DFT results

Sc2F3Cl3 in P-6m2, lattice fixed to that of Lu2F3Cl3; GGA-PBEsol (remark: doubtful); mean nearest-neighbor separation: 2.412 Å; Sc-site bond length averaged over the 5 nearest neighbours: 2.456 Å
α-quartz GeO2; PET-OMAD-S+D3(BJ) (machine-learned potential) (remark: without LO-TO splitting); highest Γ-point phonon frequency: 895 1/cm; vs lab value: highest zone-centre phonon = 960 cm⁻¹ (Raman)
NaMg14V in P-6m2; MACE-MPA-0 (machine-learned potential); formation energy per atom: 0.11 eV atom⁻¹
Co5PdNi in Cm, +1% biaxial strain in the (001) plane; GGA-PBE; lattice constant a: 8.512 Å; unit-cell parameter b: 2.579 Å; c-axis lattice parameter: 7.482 Å; density ρ: 9.327 g cm⁻³; mean nearest-neighbor separation: 2.468 Å; minimum first-shell coordination distance d_min of Pd: 2.571 Å
PbSrTi2O6 in P4mm, +1.5% uniaxial strain along [110]; rVV10; energy relative to the unstrained structure: 1.976 meV/atom; uniaxial stress (tension positive): 3.479 GPa
Be2SnSe6O, 2D slab; GGA-PBE; EA: 4.51 eV
ordered Sn0.125Si0.875 in P-43m, uniaxial [110] strain of +1%; r²SCAN; density ρ: 3.000 g cm⁻³; mean nearest-neighbor separation: 2.399 Å; minimum first-shell coordination distance d_min of Si: 2.380 Å; maximum first-shell bond length around silicon: 2.536 Å
Li2GeMoO6 in R-3; GW (G0W0 from PBE); calculated direct gap E_g,dir: 3.794 eV
In2GaAs2Sb in P3m1; GGA-PBEsol; average volume per atom: 28.4 Å³ per atom
HfW3Si3Ge in Pm; GGA-PBE; formation energy per atom: -0.11 eV atom⁻¹
LaSbO4 in Cmc21; GGA-PBE; calculated direct gap E_g,dir: 2.460 eV
TaNb3VN5 in Cm, ε_biax = -1.2% in the (001) plane; PET-OMat-S (machine-learned potential); average volume per atom: 10.4 Å³ per atom
cubic CaTiO3 in Pm-3m; r²SCAN; average electron effective mass: 0.60 m_0
HfTa2C3 in C2/m, -3% uniaxial strain along [010]; GGA-PBEsol; electronic density of states near the Fermi level (within about 0.4 eV): 0.270 states/eV per atom
hcp In; GGA-PBEsol; bulk modulus K: 43 GPa; vs lab value: In (fct, I4/mmm): bulk modulus = 41.1 GPa
Pb2ZrTiO6 in Pmm2; GGA-PBE (remark: doubtful); average electron effective mass: 1.18 m_0
24R-SiC; Vashishta (force field); average volume per atom: 10.3 Å³ per atom; vs lab value: volume = 10.37 Å³/atom (24-layer polytype, diffraction)
ScTaAl2 in Pmn21, -1% biaxial strain in the (001) plane; LAK; electronic density of states near the Fermi level (within about 0.2 eV): 0.553 states/eV per atom
NaLaO2 in R-3m; LDA (remark: without LO-TO splitting); highest Γ-point phonon frequency: 425 1/cm
NaLaZr2O6 in Imm2, -1% uniaxial strain along [010]; HSE06@PBE; calculated direct gap E_g,dir: 5.807 eV
KNaFeF4 in I4mm, under 12 GPa; r²SCAN; magnetic moment per atom: 0.00 Bohr magnetons per atom
Ba3ZrTi2O9 in P4/mmm, ε_biax = -2.4% in the (001) plane; GGA-PBEsol; relative change in the (001) interplanar spacing: 1.562 %
Ga2AlN3 in P-3m1, lattice fixed to that of Sc2AlN3; GGA-PBE; mean nearest-neighbor separation: 2.177 Å; Ga-site bond length averaged over the 6 nearest neighbours: 2.212 Å
LuScTa2O8 in P2, ε_biax = +1.6% in the (001) plane; GGA-PBE; average volume per atom: 12.5 Å³ per atom
Hf2ZrTiO8 in Pmm2, under uniaxial strain of +3% in the [100] direction, other dimensions fixed; GGA-PBE; uniaxial stress (tension positive): 8.720 GPa
Mg3Zn3S5Se in P3m1; r²SCAN; average volume per atom: 21.7 Å³ per atom
anti-K2NiF4-type Ca4Sb2O, ε_biax = -2% in the (001) plane; GGA-PBEsol; relative change in the (001) interplanar spacing: 1.228 %
Sc2Ge2Se2S3 in P3m1, ε_biax = -1% in the (0001) plane; LDA; energy relative to the unstrained structure: 1.778 meV/atom; average of the two in-plane principal stresses (tension taken as positive): -1.411 GPa
ordered In0.75Al0.25Se in I-42m; LDA; average volume per atom: 24.9 Å³ per atom
In4TeSe2S in P3m1, P3m1 chemical order, 25% hetero-pairs; PBE+D3(BJ); lattice constant a: 4.071 Å; c-axis lattice parameter: 16.77 Å; density ρ: 5.360 g cm⁻³; mean nearest-neighbor separation: 2.680 Å
La4Y2O9 in C2/m, +1% biaxial strain in the (001) plane; GGA-PBE (remark: doubtful); average electron effective mass: 1.36 m_0
InCuO in C2/c; GGA-PBEsol (remark: doubtful: the average over energy may be far from the value at the Fermi level itself, and can even change the other way); electronic density of states near the Fermi level (within about 0.4 eV): 0.223 states/eV per atom